1. O₈TiV₃ (Cc, no. 9): HSE06 computed electronic band gap 1.86 eV
2. BNbNi₂O₆ (Pnma, no. 62): HSE06 computed electronic band gap 4.41 eV
3. ZrW₂O₈ (zirconium tungstate) (P-3m1, no. 164): HSE06 computed electronic band gap 5.04 eV; vs observed: ZrW2O8 (P213): band gap 4.0 eV
4. AgCsN₂O₆ (C2/m, no. 12): HSE06 computed electronic band gap 4.50 eV